Calculated properties

| Formula | Space group | Method | Average volume per atom [Å³/atom] | measured |
|---|---|---|---|---|
| EuMgPd | Pnma | DFT-r2SCAN | 23.4 | volume 23.96 Å³/atom (diffraction) |
| Ti₂CoB₂ (titanium cobalt boride) | P4/mbm | DFT-r2SCAN | 10.4 | - |